Within HSE, V₄WO₁₃ in Pm is found to have a calculated energy gap of 2.68 eV. NaCdAs in Pnma was studied in HSE, where its calculated energy gap equals 0.29 eV. Within HSE, KNO₂ in Cm is found to have a calculated energy gap of 4.54 eV. Within HSE, Cs4TeS5 in Cm is found to have a calculated energy gap of 2.27 eV. NaBiSe₂ in R3̄m was studied in HSE, where its calculated energy gap equals 1.69 eV. BaCa₂Bi₂ in P3̄m1 was studied in HSE, where its calculated energy gap equals 1.61 eV. Within HSE, LiScO2 in I41/amd is found to have a calculated energy gap of 5.82 eV. Within HSE, GeO2 in P42/nmc is found to have a calculated energy gap of 4.13 eV. Experimentally, GeO2 (rutile, P42/mnm) has a band gap of 4.6 eV. tetragonal LaOF was studied in HSE, where its calculated energy gap equals 6.36 eV. rutile TiO₂ (start: r²SCAN) was studied in GW (G₀W₀@r²SCAN), where its calculated energy gap equals 3.38 eV. Experimentally, it has a band gap of 3.0 eV (rutile, bulk). CaGeP₂S₆ in P2₁ was studied in HSE, where its calculated energy gap equals 2.99 eV. Within G0W0 with spin-orbit coupling, SrAuSF in Cmme is found to have a calculated energy gap of 2.05 eV. Within HSE, MgCuAs in F4̄3m is found to have a calculated energy gap of 0.14 eV. Within HSE, In₃SBr₇ in P3m1 is found to have a calculated energy gap of 3.29 eV. Within HSE, Zn2AuAlSe4 in I-4 is found to have a calculated energy gap of 1.60 eV. Within DD-RSH-CAM with spin-orbit coupling, rock-salt AgBr in Fm3̄m is found to have a calculated energy gap of 2.87 eV. Experimentally, AgBr (Fm-3m) has a band gap of 2.7 eV (rock-salt). Within r²SCAN, TlAlCl₄ in I4₁/a is found to have a calculated energy gap of 5.21 eV. Within r²SCAN+rVV10, Zn₄AsTe₂Br in I4̄ is found to have a calculated energy gap of 1.74 eV. Tl2In2SeS3 in P-3m1 was studied in r²SCAN+rVV10, where its calculated energy gap equals 0.77 eV. Experiment gives Tl2In2SeS3 (layered, TlInS2 structural analog, C2/c) a band gap of 2.18 eV (300 K, optical transmission and reflection). Within r²SCAN, Na₂BaP₂ in I4/mmm is found to have a calculated energy gap of 0.42 eV. Within HSE, YTaN₂ in P6₃/mmc is found to have a calculated energy gap of 0.00 eV. Within r²SCANh, Ge₂SbP₃ in Pnma is found to have a calculated energy gap of 1.88 eV. Within HSE, Al₃BC₃ in P6₃/mmc is found to have a calculated energy gap of 2.62 eV. CsIn3 in I-4m2 was studied in G0W0 with spin-orbit coupling, where its calculated energy gap equals 0.25 eV.